PBEsol predicts that TaCoB (Pmmn) (compare: elements) has a V_0 (PBEsol) of 10.64 Å^3/atom, an energy of formation ΔE_f (GGA-PBEsol) of -0.684 eV atom⁻¹ and a largest atomic magnetic moment calculated with the PBEsol functional of 0.00 Bohr magnetons.

PBEsol predicts that L21 CeCu2In (compare: mixture) has a V_0 (PBEsol) of 18.26 Å^3/atom, an energy of formation ΔE_f (GGA-PBEsol) of -0.222 eV atom⁻¹ and a largest atomic magnetic moment calculated with the PBEsol functional of 0.27 Bohr magnetons. In experiments on it, the volume is 19.57 Å³/atom (diffraction).

PBEsol gives ScHf (P-6m2) (compare: elements) a V_0 (PBEsol) of 22.23 Å^3/atom, an energy of formation ΔE_f (GGA-PBEsol) of 0.013 eV atom⁻¹ and a largest atomic magnetic moment calculated with the PBEsol functional of 0.00 Bohr magnetons.

PBEsol gives Hf3Co2Si3 (Cmcm) (compare: mixture) a V_0 (PBEsol) of 14.76 Å^3/atom, an energy of formation ΔE_f (GGA-PBEsol) of -0.912 eV atom⁻¹ and a largest atomic magnetic moment calculated with the PBEsol functional of 0.00 Bohr magnetons.

PBEsol gives MgTiRh (P4/nmm) (compare: mixture) a V_0 (PBEsol) of 16.00 Å^3/atom and an energy of formation ΔE_f (GGA-PBEsol) of -0.556 eV atom⁻¹.

PBEsol gives Ti2ZnN (Cmcm) (compare: mixture) a V_0 (PBEsol) of 12.33 Å^3/atom and an energy of formation ΔE_f (GGA-PBEsol) of -1.179 eV atom⁻¹.

PBEsol predicts that Mg8Sc15AlO32 (R-3m) (compare: mixture) has a V_0 (PBEsol) of 11.69 Å^3/atom and an energy of formation ΔE_f (GGA-PBEsol) of -3.324 eV atom⁻¹.

PBEsol predicts that FeCo4 (I4/m) (compare: elements) has a V_0 (PBEsol) of 10.74 Å^3/atom, an energy of formation ΔE_f (GGA-PBEsol) of 0.063 eV atom⁻¹ and a largest atomic magnetic moment calculated with the PBEsol functional of 2.62 Bohr magnetons.

PBEsol predicts that TaV2C (Cmcm) (compare: mixture) has a V_0 (PBEsol) of 11.57 Å^3/atom and an energy of formation ΔE_f (GGA-PBEsol) of -0.428 eV atom⁻¹.

PBEsol predicts that Y2Ge (P-62m) (compare: mixture) has a V_0 (PBEsol) of 24.68 Å^3/atom, an energy of formation ΔE_f (GGA-PBEsol) of -0.702 eV atom⁻¹ and a largest atomic magnetic moment calculated with the PBEsol functional of 0.13 Bohr magnetons.

PBEsol gives Mn3Ir (P6_3/mmc) (compare: elements) a V_0 (PBEsol) of 11.27 Å^3/atom, an energy of formation ΔE_f (GGA-PBEsol) of -0.148 eV atom⁻¹ and a largest atomic magnetic moment calculated with the PBEsol functional of 0.00 Bohr magnetons.

PBEsol predicts that CaAu2 (Imma) (compare: elements) has a V_0 (PBEsol) of 21.75 Å^3/atom and an energy of formation ΔE_f (GGA-PBEsol) of -0.679 eV atom⁻¹. When it is measured, the volume is 21.88 Å³/atom (diffraction).